Simulation summary

hexagonal tungsten mononitride (space group P-6m2) by CHGNet 0.3.0 (machine-learned potential) → C44 69.79 GPa, Poisson's ratio (Hill) 0.401, vL (polycrystal) 5.254 km s⁻¹, transverse acoustic velocity vT in polycrystalline form 2.138 km s⁻¹, elastic Debye temperature θD 330.1 K
bismuth antimonate (BiSbO4) (space group Cmmm), (001)-plane biaxial strain: -0.8% by LDA → mean atomic volume 14.1 Å3/atom; vs measured: unstrained BiSbO4 (C2/c): volume = 12.86 Å³/atom (293 K, diffraction)